Calculated properties

Crystal  Space group  System  Method  Remark  Volume [Å³/atom]  measured
TiO2-II  Pbcn  -  PET-MAD-S 1.6 (machine-learned potential)  -  10.2  TiO2 (P42/mnm): volume = 10.41 Å³/atom (diffraction)
IrWS  Pmn21  -  PET-MAD-S 1.6 (machine-learned potential)  doubtful: it relaxed to a cell whose proportions differ from the given one's by over 8%  17.5  -
ordered Sn0.5Ge0.5  Imm2  uniaxially strained by +2.4% along [010]  PET-OMAD-S (machine-learned potential)  -  28.8  -
fluorite CaF2  -  -  PET-MAD-S 1.6 (machine-learned potential)  -  13.5  volume = 13.50 Å³/atom (100 K, diffraction)
cubic GaSb  -  -  PW91  -  30.0  -
Zr6NiTe2  P-62m  -  MACE-MPA-0 (machine-learned potential)  -  21.0  -
Zr3S4Se2  P3m1  -  DFT-LDA  -  21.9  -
AuPd4In3  P-6m2  -  PET-OMat-S (machine-learned potential)  -  19.4  -
ordered PtGe0.5Si0.5  Pmn2_1  -0.5% (010) biaxial strain  GGA-PBEsol  -  15.5  -
MgNiC  P6_222  -  GGA-PBE  -  10.9  -
CoPd  P-6m2  -  GGA-PBE  -  13.4  -
Cd2HgS2Se  P3m1  -  GGA-PBEsol  -  26.2  -
ordered NbS1.5Te0.5  P3m1  -  PBE+D3(BJ)  -  20.2  -
Sr2TiNbO6  P4/mmm  -1.6% (110) biaxial strain  WC  -  12.2  -
SnReSe2Te2  Pm  at 4.5 GPa  r²SCAN+rVV10  -  23.5  -
Ge5Sn7  Pmm2  -  PET-OMAD-S (machine-learned potential)  -  29.6  -
MgZnSSe  P3m1  -  DFT-LDA  -  22.1  -
TiMoAl4  Amm2  -  PET-OMat-S (machine-learned potential)  -  15.5  -
HfZrO4  P4/mmm  -  GGA-PBEsol  -  10.7  -
Pt4Pd  R-3m  -0.8% (0001) biaxial strain  GGA-PBE  -  15.4  -
Sr2SnZrO6  P4/mmm  -  SevenNet-l3i5 (machine-learned potential)  -  14.4  -
Mn6AlGe  P4/mmm  -  GGA-PBE  not the ground state  12.1  -
HfNb2N3  I4/mmm  uniaxially strained by -2% along [001]  GGA-PBEsol  -  10.7  -
ZrTa2WN4  Cmmm  under 3 GPa  WC  -  10.7  -